Simulation summary

PW91 run on MnP-type NiSi [Pnma], +1.2% uniaxial strain along [001] finished: cell volume per atom = 12.3 Å^3/atom; vs experiment: unstrained NiSi (Pnma): volume 12.15 Å³/atom (diffraction)
PBEsol run on MgCdHgSe3 [P3m1], -0.8% biaxial strain in the (11-20) plane finished: cell volume per atom = 27.5 Å^3/atom